Simulation summary

Q: What does optB88-vdW give for the (112̄0) face of ordered Mg₀.₅Zn₀.₅S₀.₇₅Se₀.₂₅ (P3m1, #156) (7.9 Å film)?
A: The valence band maximum below the vacuum level is 6.16 eV.

Task: estimate the PBEsol result for ordered Al₀.₇₅In₀.₂₅P₀.₂₅As₀.₇₅ (Pm, #6).
Answer: max. Γ phonon freq. (computed cell) 393.1 cm⁻¹ and mixing energy relative to In₄PAs₃ and Al₄PAs₃ in the Pm structure 13.63 meV per atom

Task: estimate the PBEsol result for ordered LiInTa₁.₅Nb₀.₅N₄ (C222, #21).
Answer: atomic volume 10.5 Å³/atom

Q: What does PBE give for the (010) face of InSb (Pmmn, #59) (9.1 Å film)?
A: The electronic density of states near the Fermi level (within about 0.2 eV) is 0.712 states/eV per atom.

Q: What does PET-OMat-S (machine-learned potential) give for the (010) face of TiHfN (Pmn2₁, #31) (10.3 Å film)?
A: The surface formation energy is 2.31 J m⁻².

Q: What does vdW-DF-cx give for the (110) face of InYN₂ (P4/mmm, #123) (7.2 Å film) (remark: doubtful)?
A: The electronic density of states near the Fermi level (within about 0.2 eV) is 0.093 states/eV per atom.

Task: estimate the LDA result for a nanosheet of ordered MoSeS₀.₅Te₀.₅.
Answer: valence band maximum below the vacuum level 5.48 eV

Q: What does PBEsol give for a neutral Si vacancy (site 2 of 2) in ZrSi5N8 (I-4) (28-atom cell, from the pure elements) (remark: doubtful: it includes the strain energy of another functional's geometry)?
A: The defect formation enthalpy ΔH_f is 8.08 eV.

Task: estimate the MACE-MPA-0 (machine-learned potential) result for Pd₂NaO₃ (R3̄m, #166).
Answer: G_Hill 14.74 GPa, VRH-averaged elastic modulus E 40.23 GPa, elastic tensor component C11 109.3 GPa, elastic tensor component C12 48.01 GPa, elastic tensor component C13 21.45 GPa and elastic tensor component C33 67.66 GPa

Task: estimate the MACE-MPA-0 (machine-learned potential) result for GaTaAs (C2, #5).
Answer: min. optical phonon freq. at Γ (imag. as negative) 83.30 cm⁻¹

Task: estimate the LDA result for ordered Cd₀.₂₅Hg₀.₂₅Zn₀.₅S (Pm, #6).
Answer: CBM effective mass 0.09 m_0

Task: estimate the EAM (force field) result for L10 PtPd.
Answer: mixing enthalpy (reference states: Pt and Pd, both in space group Fm3̄m) 12.13 meV per atom

Task: estimate the PBE result for ordered KSnAs₀.₅Sb₀.₅ (P3m1, #156).
Answer: atomic volume 35.3 Å³/atom

Q: What does PBEsol give for Mg4SnSiO8 (F-43m)?
A: The lattice parameter a is 8.359 angstrom, the mass per unit volume is 4.231 g/cm³, the mean nearest-neighbour (NN) spacing is 1.873 angstrom and the average distance between Mg and its 6 nearest neighbours is 2.087 angstrom.

Q: What does PBE+D4 give for InAlB₄N₃P₃ (Cm, #8)?
A: The electronic density of states near the Fermi level (within about 0.4 eV) is 0.127 states/eV per atom.

Task: estimate the LDA result for a nanosheet of SnSb₂Te₄ (R3̄m, #166) (1 layer).
Answer: formation enthalpy -0.12 eV per atom

Task: estimate the PBE+D3(BJ) result for the (112̄0) face of Al₄Li₅ (P3̄m1, #164) (6.7 Å film).
Answer: calculated electronic band gap 0.00 eV

Q: What does PBE+U give for the (110) surface of β-Mn2V2O7 (C2/m) (5.1 Å film)?
A: The valence band maximum below the vacuum level is 6.50 eV.
In experiments on Mn2V2O7 (phase not stated), the ionisation energy is 5.5 eV (film, n-type, undoped, UPS).

Task: estimate the rev-vdW-DF2 result for a sheet of Ge2SSe (P21/m) (1 layer).
Answer: mean nearest-neighbour (NN) spacing 2.468 angstrom, thickness t measured between outermost atomic centres 2.504 angstrom, lattice parameter a 3.831 angstrom and b 4.285 angstrom

Q: What does PBE give for HfZrMo4 (F-43m)?
A: The electronic density of states near the Fermi level (within about 0.4 eV) is 0.617 states/eV per atom.

Task: estimate the PBEsol result for ordered TiSi₀.₅Ge₁.₅ (P2/c, #13).
Answer: formation enthalpy -0.54 eV per atom

Task: estimate the LDA result for the (010) face of ordered GeS₀.₂Te₀.₈ (Cm, #8) (4.1 Å film).
Answer: electron affinity 4.25 eV

Q: What does HSE06 give for a neutral v_S center in greenockite (CdS) (under -1.6% of biaxial strain in the (0001) plane, 36-atom cell)?
A: The calculated maximum bandgap in the neighbourhood of the Fermi energy is 2.643 eV and the calculated energy separation between the highest filled and lowest empty states is 2.643 eV.
In experiments on undoped CdS (greenockite, P63mc), the band gap is 2.4 eV.

Task: estimate the LDA result for a sheet of α-GeSe (Pnma) (1 layer).
Answer: calculated electronic band gap 0.79 eV
Measurements on GeSe (Pnma) find a band gap of 1.26 eV (nanostructure, 4 layers, diffuse reflectance).